DFT results

As measured, P4Sr3 (Fdd2) has a volume of 25.90 Å³/atom (diffraction). When P₄Sr₃ (Fdd2) is calculated with r²SCAN+rVV10, the average volume per atom is 25.7 Å^3/atom.

We ran r2SCAN on Ho2Th (P-3m1) and found that its average volume per atom is 31.4 Å^3/atom.

We ran r2SCAN on Ga₇GeNi₂Y₂ (I4mm) and found that its average volume per atom is 17.3 Å^3/atom.

When O₁₀Se₃Y₂ (C2/c) is calculated with HSE06, the average volume per atom is 16.5 Å^3/atom.

When AsCd₂P₃Si₂ (C2) is calculated with r2SCAN, the average volume per atom is 21.9 Å^3/atom.

When Mn₃OsV₄ (Pmmm) (no spin) is calculated with r2SCAN, the average volume per atom is 12.2 Å^3/atom.

When As₂Mg₂Zn (P3m1) is calculated with r²SCAN+rVV10, the average volume per atom is 19.8 Å^3/atom.

When Co₂Ga₃ (P3̄m1) is calculated with r2SCAN, the average volume per atom is 13.5 Å^3/atom.

When TiWB2 (Amm2) is calculated with r2SCAN, the average volume per atom is 10.2 Å^3/atom.

We ran r2SCAN on CaCl₂F₂Sr (P4/nmm) and found that its average volume per atom is 18.4 Å^3/atom.

We ran r²SCAN+U+rVV10 on MnNbOF₅·4H₂O (P2₁) and found that its average volume per atom is 9.9 Å^3/atom.

We ran r2SCAN on Li₂O₁₁Ta₄ (R3̄c) and found that its average volume per atom is 12.0 Å^3/atom.

When B₄Fe₂Mn (Immm) is calculated with r²SCAN+rVV10, the average volume per atom is 7.9 Å^3/atom.

Experimentally, YCo2 (Fd-3m) has a volume of 15.65 Å³/atom (diffraction). When cubic Laves phase YCo2 (Fd-3m) is calculated with r2SCAN, the average volume per atom is 15.4 Å^3/atom.

We ran r2SCAN on TiVC (I-42d) and found that its average volume per atom is 12.0 Å^3/atom.

When La2Rh6B (Fm-3m) is calculated with r2SCAN, the average volume per atom is 16.2 Å^3/atom.